Relaxed structures from a DFT study of Sr on Al's site in AlP (F-43m)

They can include metastable forms and reference structures, such as a clean host or a free molecule. Learned potentials proposed many of the starting structures, and made any amorphous part.

A periodic cell (Al26P27Sr, atomic moments summing to 0.6 μB), relaxed in r2SCAN with forces of up to 0.13 eV/Å left:
54
Lattice="-8.2175 0 8.2175 0 8.2175 8.2175 -8.2175 8.2175 0" pbc="T T T"
Al -0.096 2.801 2.778
P -4.156 4.138 4.08
P -6.862 6.883 4.086
P -9.646 9.61 4.114
Al -0.114 5.394 5.361
Al -2.82 2.747 5.465
Al -5.494 5.517 5.472
Al -8.241 8.241 5.457
P -6.855 4.142 6.835
P -9.611 6.868 6.825
P -4.102 6.874 6.834
P -12.423 9.583 6.838
P -6.858 9.601 6.822
P -9.64 12.324 6.825
Al -5.457 2.846 8.236
Al -8.234 5.497 8.198
Al -2.737 5.517 8.222
Al -10.991 8.233 8.179
Al -5.478 8.231 8.195
Al -8.239 10.962 8.176
Sr -15.762 7.96 8.305
P -12.41 6.88 9.528
P -9.61 9.594 9.548
P -6.875 12.355 9.536
P -9.622 4.145 9.566
P -6.854 6.86 9.558
P -4.114 9.607 9.56
P -12.276 12.367 9.572
P -9.679 15.004 9.674
P -14.798 9.964 9.943
Al -11.018 5.5 10.913
Al -5.475 5.482 10.91
Al -8.232 8.219 10.914
Al -2.746 8.226 10.921
Al -10.941 10.973 10.947
Al -5.499 10.973 10.912
Al -8.26 13.694 10.965
Al -13.624 8.282 11.063
P -9.621 6.857 12.272
P -6.868 9.598 12.277
P -15.042 12.316 12.301
P -9.554 12.304 12.328
P -12.28 15.047 12.255
P -12.224 9.593 12.38
Al -5.429 8.215 13.539
Al -13.671 10.935 13.678
Al -8.225 10.94 13.709
Al -10.931 13.681 13.658
Al -10.872 8.247 13.758
P -14.7 14.592 14.551
P -12.214 12.231 15.029
P -9.48 9.562 15.086
Al -10.865 10.874 16.402
Al -13.586 13.538 16.366

A periodic cell (Al26P27Sr, charge +1), relaxed in HSE06:
54
Lattice="-8.2175 0 8.2175 0 8.2175 8.2175 -8.2175 8.2175 0" pbc="T T T"
Al -5.55 2.96 2.692
Al -2.825 0.491 2.801
Al -8.323 5.429 3.004
P -4.119 4.222 4.099
P -6.886 6.907 4.133
P -9.546 9.773 4.214
Al -5.288 0.178 5.273
Al -2.709 2.962 5.532
Al -10.877 5.363 5.516
Al -5.518 5.514 5.498
Al -8.241 8.259 5.514
P -6.849 4.075 6.832
P -9.581 6.834 6.833
P -12.23 9.652 6.788
P -4.154 6.908 6.865
P -6.885 9.668 6.865
P -9.549 12.589 6.941
Al -13.551 5.509 8.116
Al -8.215 5.442 8.198
Al -10.927 8.232 8.183
Al -5.533 8.26 8.221
Al -13.808 10.794 8.174
Al -8.243 11.057 8.225
Al -3.022 5.433 8.305
Sr -8.344 15.415 8.337
P -15.168 9.459 9.514
P -4.234 9.776 9.523
P -6.957 12.586 9.531
P -9.59 4.11 9.573
P -6.848 6.832 9.562
P -12.311 6.9 9.557
P -9.57 9.62 9.555
P -12.439 12.12 9.559
P -10.36 14.802 10.344
Al -8.173 2.7 10.857
Al -5.53 5.364 10.859
Al -10.935 5.528 10.919
Al -8.196 8.231 10.909
Al -13.737 8.258 10.912
Al -10.983 10.878 10.971
P -12.039 14.84 12.022
P -6.804 9.65 12.215
P -9.575 6.903 12.292
P -12.349 9.527 12.331
P -15.068 12.249 12.263
P -9.574 12.121 12.427
Al -8.132 5.513 13.532
Al -10.929 8.259 13.721
Al -13.687 10.935 13.668
Al -8.19 10.792 13.795
P -14.602 14.939 14.584
P -12.281 12.247 15.05
P -9.53 9.455 15.153
Al -10.87 10.918 16.371

A periodic cell (Al26P27Sr, net moment 1 μB), relaxed in HSE06:
54
Lattice="-8.2175 0 8.2175 0 8.2175 8.2175 -8.2175 8.2175 0" pbc="T T T"
Al -5.509 2.846 2.711
Al -2.832 0.157 2.812
Al -8.274 5.428 2.882
P -4.119 4.179 4.099
P -6.873 6.885 4.107
P -9.594 9.666 4.136
Al -5.405 0.156 5.388
Al -2.727 2.849 5.49
Al -10.953 5.47 5.483
Al -5.507 5.51 5.486
Al -8.242 8.246 5.481
P -6.86 4.115 6.84
P -9.594 6.862 6.841
P -6.87 9.624 6.849
P -12.297 9.667 6.843
P -4.131 6.884 6.851
P -9.563 12.463 6.873
Al -5.554 2.697 8.229
Al -13.556 5.43 8.162
Al -8.227 5.476 8.209
Al -10.954 8.246 8.194
Al -5.502 8.245 8.222
Al -8.228 11.01 8.208
Sr -8.212 15.653 8.228
Al -2.896 5.435 8.253
P -6.891 12.46 9.544
P -9.596 4.115 9.576
P -12.327 6.885 9.564
P -6.859 6.861 9.576
P -15.086 9.56 9.565
P -9.586 9.624 9.568
P -4.159 9.665 9.573
P -12.408 12.252 9.589
P -10.055 14.771 10.038
Al -8.205 2.696 10.88
Al -10.949 5.511 10.929
Al -5.499 5.472 10.937
Al -8.213 8.245 10.935
Al -13.721 8.268 10.932
Al -10.98 10.943 10.963
P -15.065 12.252 12.246
P -9.585 6.885 12.306
P -12.334 9.562 12.32
P -6.862 9.664 12.279
P -12.334 15.067 12.319
P -9.606 12.246 12.396
Al -8.181 5.437 13.54
Al -10.946 8.265 13.708
Al -13.691 10.943 13.673
Al -8.249 10.904 13.762
P -14.619 14.775 14.601
P -12.26 12.247 15.047
P -9.577 9.544 15.08
Al -10.894 10.906 16.405

A periodic cell (Al26P27Sr, charge -1), relaxed in HSE06:
54
Lattice="-8.2175 0 8.2175 0 8.2175 8.2175 -8.2175 8.2175 0" pbc="T T T"
Al -5.487 2.758 2.732
Al -2.778 0.013 2.774
P -4.11 4.13 4.105
P -6.852 6.867 4.094
P -9.591 9.61 4.1
Al -5.444 0.011 5.442
Al -8.227 2.747 5.487
Al -2.734 2.757 5.48
Al -5.483 5.503 5.476
Al -8.225 8.228 5.47
P -6.843 4.128 6.84
P -9.592 6.856 6.843
P -4.102 6.863 6.846
P -12.33 9.61 6.841
P -6.849 9.595 6.848
P -9.584 12.358 6.848
Al -10.951 2.751 8.208
Al -5.478 2.759 8.221
Al -2.794 5.442 8.231
Al -8.216 5.485 8.217
Al -10.964 8.229 8.21
Al -5.471 8.226 8.223
Al -8.218 10.972 8.215
Sr -8.2 16.228 8.26
P -9.595 4.128 9.59
P -12.338 6.865 9.582
P -6.84 6.853 9.593
P -9.584 9.595 9.585
P -4.108 9.611 9.59
P -12.345 12.303 9.578
P -6.853 12.36 9.579
P -14.908 9.773 9.745
P -9.864 14.812 9.856
Al -8.211 2.763 10.957
Al -10.955 5.504 10.952
Al -8.21 8.226 10.963
Al -13.677 8.261 10.973
Al -10.96 10.962 10.962
Al -13.685 13.689 10.964
Al -8.239 13.656 11.011
P -9.587 6.865 12.333
P -12.319 9.591 12.333
P -6.844 9.609 12.328
P -15.073 12.309 12.306
P -12.326 15.086 12.329
P -9.578 12.299 12.354
Al -8.201 5.448 13.643
Al -10.961 8.257 13.691
Al -13.691 10.963 13.69
Al -10.962 13.689 13.688
P -14.81 14.828 14.804
P -9.719 9.743 14.938
P -12.3 12.3 15.071
Al -13.643 13.66 16.41

A periodic cell (Al26P27Sr, net moment 1 μB), relaxed in HSE06:
54
Lattice="-8.2175 0 8.2175 0 8.2175 8.2175 -8.2175 8.2175 0" pbc="T T T"
Al -5.499 2.845 2.728
Al -2.826 0.151 2.824
Al -8.266 5.447 2.88
P -4.113 4.189 4.111
P -6.866 6.896 4.119
P -9.59 9.67 4.144
Al -5.405 0.158 5.405
Al -8.245 2.711 5.546
Al -2.728 2.846 5.497
Al -10.947 5.481 5.496
Al -5.502 5.521 5.497
Al -8.237 8.255 5.491
P -6.855 4.128 6.854
P -9.589 6.872 6.856
P -4.125 6.894 6.862
P -6.865 9.63 6.862
P -12.297 9.674 6.86
P -9.564 12.459 6.879
Al -10.894 2.701 8.201
Al -5.537 2.723 8.246
Al -13.554 5.435 8.178
Al -8.224 5.485 8.224
Al -10.949 8.255 8.209
Al -5.494 8.253 8.234
Al -8.223 11.015 8.219
Sr -8.174 15.706 8.217
Al -2.873 5.457 8.264
P -9.592 4.122 9.59
P -12.323 6.895 9.577
P -6.856 6.871 9.588
P -15.063 9.594 9.589
P -9.581 9.634 9.58
P -4.149 9.668 9.588
P -12.388 12.277 9.601
P -6.881 12.456 9.561
P -10.017 14.806 10.02
Al -8.2 2.711 10.9
Al -10.944 5.521 10.942
Al -5.495 5.483 10.949
Al -13.713 8.281 10.947
Al -8.21 8.253 10.948
Al -10.973 10.955 10.974
P -9.58 6.895 12.321
P -12.325 9.573 12.332
P -6.86 9.67 12.295
P -15.058 12.265 12.264
P -12.332 15.074 12.335
P -9.6 12.269 12.396
Al -8.179 5.442 13.558
Al -10.942 8.278 13.721
Al -13.686 10.95 13.687
P -14.602 14.761 14.602
P -9.577 9.573 15.079
P -12.258 12.258 15.059

A periodic cell (Al26P27Sr, charge +1), relaxed in DD-RSH-CAM with forces of up to 0.11 eV/Å left:
54
Lattice="-8.2175 0 8.2175 0 8.2175 8.2175 -8.2175 8.2175 0" pbc="T T T"
Al -5.55 2.958 2.692
Al -2.824 0.486 2.801
Al -8.323 5.431 3.003
P -4.119 4.223 4.099
P -6.886 6.908 4.133
P -9.547 9.773 4.214
Al -5.287 0.181 5.272
Al -2.709 2.962 5.532
Al -10.878 5.364 5.516
Al -5.518 5.514 5.499
Al -8.241 8.259 5.513
P -6.849 4.075 6.832
P -9.581 6.834 6.832
P -12.231 9.654 6.789
P -4.155 6.909 6.865
P -6.885 9.668 6.864
P -9.548 12.589 6.942
Al -13.55 5.509 8.117
Al -8.215 5.442 8.197
Al -10.927 8.232 8.183
Al -5.533 8.26 8.221
Al -13.808 10.794 8.175
Al -8.243 11.056 8.225
Al -3.021 5.435 8.306
Sr -8.343 15.407 8.336
P -15.171 9.457 9.511
P -4.234 9.776 9.523
P -6.957 12.586 9.531
P -9.59 4.11 9.573
P -6.848 6.833 9.562
P -12.31 6.901 9.557
P -9.57 9.621 9.555
P -12.44 12.121 9.559
P -10.357 14.802 10.341
Al -8.174 2.699 10.857
Al -5.529 5.365 10.86
Al -10.935 5.527 10.919
Al -8.196 8.232 10.909
Al -13.738 8.258 10.912
Al -10.983 10.879 10.971
P -12.044 14.842 12.028
P -6.806 9.652 12.216
P -9.575 6.905 12.291
P -12.349 9.527 12.331
P -15.069 12.249 12.262
P -9.573 12.121 12.428
Al -8.134 5.512 13.531
Al -10.929 8.259 13.722
Al -13.686 10.936 13.667
Al -8.192 10.792 13.796
P -14.601 14.939 14.583
P -12.281 12.247 15.051
P -9.527 9.452 15.156
Al -10.869 10.916 16.371

A periodic cell (Al26P27Sr, net moment 1 μB), relaxed in DD-RSH-CAM:
54
Lattice="-8.2175 0 8.2175 0 8.2175 8.2175 -8.2175 8.2175 0" pbc="T T T"
Al -5.509 2.845 2.711
Al -2.831 0.157 2.811
Al -8.273 5.427 2.882
P -4.119 4.179 4.099
P -6.873 6.886 4.107
P -9.593 9.667 4.136
Al -5.405 0.157 5.388
Al -2.728 2.848 5.49
Al -10.954 5.471 5.482
Al -5.507 5.511 5.486
Al -8.243 8.246 5.481
P -6.86 4.115 6.84
P -9.594 6.862 6.841
P -6.87 9.624 6.849
P -12.298 9.668 6.843
P -4.131 6.885 6.85
P -9.563 12.462 6.873
Al -5.554 2.696 8.23
Al -13.556 5.43 8.163
Al -8.227 5.476 8.209
Al -10.954 8.246 8.194
Al -5.502 8.245 8.222
Al -8.228 11.009 8.208
Sr -8.212 15.647 8.229
Al -2.896 5.435 8.252
P -6.891 12.459 9.544
P -9.596 4.115 9.576
P -12.328 6.886 9.564
P -6.859 6.861 9.576
P -15.089 9.558 9.562
P -9.586 9.624 9.568
P -4.159 9.666 9.572
P -12.408 12.252 9.589
P -10.056 14.769 10.039
Al -8.205 2.696 10.88
Al -10.949 5.511 10.929
Al -5.498 5.473 10.938
Al -8.213 8.245 10.935
Al -13.721 8.269 10.931
Al -10.979 10.943 10.963
P -15.065 12.253 12.245
P -9.585 6.886 12.306
P -12.334 9.563 12.32
P -6.863 9.665 12.279
P -12.334 15.069 12.319
P -9.606 12.246 12.396
Al -8.182 5.436 13.541
Al -10.946 8.266 13.709
Al -13.692 10.943 13.673
Al -8.249 10.904 13.762
P -14.619 14.773 14.6
P -12.26 12.247 15.047
P -9.573 9.542 15.083
Al -10.894 10.906 16.405

A periodic cell (Al26P27Sr, charge -1), relaxed in DD-RSH-CAM:
54
Lattice="-8.2175 0 8.2175 0 8.2175 8.2175 -8.2175 8.2175 0" pbc="T T T"
Al -5.487 2.758 2.732
Al -2.778 0.013 2.774
P -4.11 4.13 4.105
P -6.852 6.867 4.094
P -9.591 9.61 4.1
Al -5.444 0.011 5.442
Al -8.227 2.747 5.487
Al -2.734 2.757 5.48
Al -5.483 5.503 5.476
Al -8.225 8.228 5.47
P -6.843 4.128 6.84
P -9.592 6.856 6.843
P -4.102 6.863 6.846
P -12.33 9.61 6.841
P -6.849 9.595 6.848
P -9.584 12.358 6.848
Al -10.951 2.751 8.208
Al -5.478 2.759 8.221
Al -2.794 5.442 8.231
Al -8.216 5.485 8.217
Al -10.964 8.229 8.21
Al -5.471 8.226 8.223
Al -8.218 10.972 8.215
Sr -8.2 16.228 8.26
P -9.595 4.128 9.59
P -12.338 6.865 9.582
P -6.84 6.853 9.593
P -9.584 9.595 9.585
P -4.108 9.611 9.59
P -12.345 12.303 9.578
P -6.853 12.36 9.579
P -14.908 9.773 9.745
P -9.864 14.812 9.856
Al -8.211 2.763 10.957
Al -10.955 5.504 10.952
Al -8.21 8.226 10.963
Al -13.677 8.261 10.973
Al -10.96 10.962 10.962
Al -13.685 13.689 10.964
Al -8.239 13.656 11.011
P -9.587 6.865 12.333
P -12.319 9.591 12.333
P -6.844 9.609 12.328
P -15.073 12.309 12.306
P -12.326 15.086 12.329
P -9.578 12.299 12.354
Al -8.201 5.448 13.643
Al -10.961 8.257 13.691
Al -13.691 10.963 13.69
Al -10.962 13.689 13.688
P -14.81 14.828 14.804
P -9.719 9.743 14.938
P -12.3 12.3 15.071
Al -13.643 13.66 16.41

A periodic cell (Al26P27Sr, net moment 1 μB), relaxed in DD-RSH-CAM:
54
Lattice="-8.2175 0 8.2175 0 8.2175 8.2175 -8.2175 8.2175 0" pbc="T T T"
Al -5.499 2.845 2.728
Al -2.825 0.152 2.824
Al -8.265 5.446 2.881
P -4.113 4.19 4.111
P -6.866 6.897 4.119
P -9.589 9.671 4.143
Al -5.405 0.158 5.406
Al -8.246 2.711 5.547
Al -2.728 2.846 5.497
Al -10.947 5.483 5.496
Al -5.502 5.521 5.497
Al -8.237 8.254 5.491
P -6.856 4.128 6.854
P -9.588 6.873 6.856
P -4.125 6.895 6.861
P -6.865 9.631 6.862
P -12.297 9.674 6.86
P -9.564 12.459 6.879
Al -10.893 2.7 8.201
Al -5.538 2.722 8.247
Al -13.553 5.434 8.178
Al -8.224 5.485 8.224
Al -10.949 8.255 8.209
Al -5.494 8.253 8.234
Al -8.223 11.015 8.219
Sr -8.173 15.696 8.218
Al -2.874 5.456 8.263
P -9.592 4.123 9.59
P -12.323 6.896 9.577
P -6.857 6.872 9.587
P -15.067 9.591 9.585
P -9.581 9.634 9.58
P -4.148 9.669 9.587
P -12.389 12.278 9.602
P -6.881 12.456 9.561
P -10.019 14.803 10.021
Al -8.199 2.71 10.899
Al -10.944 5.521 10.942
Al -5.494 5.485 10.949
Al -13.713 8.282 10.947
Al -8.21 8.253 10.948
Al -10.972 10.956 10.974
P -9.58 6.896 12.321
P -12.325 9.575 12.332
P -6.861 9.671 12.296
P -15.058 12.266 12.263
P -12.332 15.077 12.334
P -9.6 12.269 12.397
Al -8.179 5.442 13.558
Al -10.941 8.279 13.722
Al -13.686 10.95 13.687
P -14.6 14.758 14.6
P -9.573 9.57 15.083
P -12.257 12.259 15.058
